First-principles data

Crystal & Symmetry & System & Theory & Remark & Mean atomic volume [A^3/atom] & measured \\
\hline
cubic Y$_6$Ga$_2$O & Fm-3m, #225 & - & LAK & - & 25 & - \\
cubic hafnium oxysulfide & P2$_1$3, #198 & under uniaxial strain of -3% in the [001] direction & PBEsol & - & 15 & - \\
Sr2Ru2CP2 & C2/m & - & r²SCAN & - & 19 & - \\
monoclinic Cd$_4$ZnHgSe$_5$Te & Cm, #8 & under uniaxial strain of +3% in the [001] direction & Stillinger-Weber (force field) & - & 28 & - \\
cubic V$_2$Si$_2$O$_7$ & Fd-3m, #227 & - & PBEsol & - & 9 & - \\
monoclinic NiNb$_2$Se$_6$ & C2/m, #12 & - & r2SCAN+rVV10 & - & 22 & - \\
rhombohedral In$_7$P$_2$As$_3$Sb$_2$ & R3m, #160 & under uniaxial strain of +1% in the [0001] direction & r²SCAN & - & 30 & - \\
monoclinic Pt$_3$Al$_5$ & C2/m, #12 & - & optPBE-vdW & - & 16 & - \\
monoclinic nitrogen & P2$_1$, #4 & at 1 GPa & PET-MAD-S 1.6+D3(BJ) (machine-learned potential) & doubtful & 18 & - \\
9R metallic lithium & - & - & r2SCAN-L & - & 20 & volume = 21.06 Å³/atom (20 K, diffraction) \\
monoclinic Hf$_3$Zr$_2$N$_4$ & C2/m, #12 & at 5 GPa & PET-OMAD-S (machine-learned potential) & - & 13 & - \\
infinite-layer SrCuO$_2$ & - & at 8 GPa & PBEsol & - & 12 & - \\
cubic LiLuPdGe & F-43m, #216 & - & PBEsol & - & 16 & - \\
LiScNiSi & F-43m & - & r²SCAN & - & 13 & - \\
orthorhombic TiVO$_4$ & Pmmm, #47 & - & PBEsol & - & 10 & - \\
tetragonal Ca$_3$W$_2$O$_7$ & I4/mmm, #139 & - & PBEsol & - & 13 & - \\
rock-salt lithium hydride & - & - & AM05 & - & 8 & volume = 8.16 Å³/atom (diffraction) \\
Ta3WO8 & I4/mmm & - & PBEsol & - & 10 & - \\
trigonal Sn$_6$Ge$_5$Si & P3m1, #156 & under biaxial strain of -1.6% in the (0001) plane & GFN1-xTB (tight binding) & - & 28 & - \\
tetragonal YRh$_2$B$_2$C & I4/mmm, #139 & - & LDA & - & 12 & - \\
monoclinic Pb$_4$CdTe$_5$ & C2/m, #12 & at 4.5 GPa & r²SCAN & - & 31 & - \\
V3Mn4Ga & Pmmm & - & PBEsol & - & 12 & - \\
TiSe2 & R-3m & at 8 GPa & rev-vdW-DF2 & - & 20 & TiSe2 (P-3m1) at ambient pressure: volume = 21.80 Å³/atom (diffraction) \\
cubic metallic rhodium & Fm-3m, #225 & - & r²SCAN & - & 14 & volume = 13.75 Å³/atom (diffraction) \\